Formula, Space group, System, Functional, Remark, Result, measured
In3CdBi, P21/m, -, hybrid DFT (HSE06), doubtful, density of states within about 0.2 eV of the Fermi level 0.398 states/eV per atom, -
Co4Ga, I4/m, "biaxial ε_∥ = -3.6%, (001) plane", hybrid DFT (HSE06), -, calculated band gap 0.00 eV, -
Ti6Al2C, Fm-3m, -, DFT (PBEsol), -, formation energy -0.43 eV per atom, -
C9H7N3OSe, P-1, -, rVV10, -, volume 10.6 Å³ per atom, -
ordered MgAl1.5Ga0.5O4, R-3m, -, r2SCAN0, -, volume 9.5 Å³ per atom, -
titanium monoselenide, Pnma, [001] axis strained uniaxially by -1.6%, DFT (PBEsol), -, volume 16.8 Å³ per atom, unstrained TiSe (Pnma): volume 17.56 Å³/atom (diffraction)
Y4AuCd, P4/mmm, -, DFT (PBEsol), -, lowest optical phonon at the zone centre (negative if imaginary) 52.47 cm⁻¹, -
C5H7Cl2N5, Pnma, -, DFT-LDA, doubtful, hole mass (harmonic mean over directions) 2.546 m_e, -
Cu2SrGeS4, I-42m, -, DFT (r2SCAN), -, calculated band gap 1.13 eV, Cu2SrGeS4 (trigonal): band gap 2.8 eV
Ti5TaPt6, Cmmm, -, DFT (PBEsol), -, volume 15.1 Å³ per atom, -
LaPdGeN, P4/nmm, -, DFT (PBEsol), -, formation energy -1.01 eV per atom, -
MgTi3Co4, R-3m, -, SevenNet-0 (machine-learned potential), -, formation energy -0.36 eV per atom, -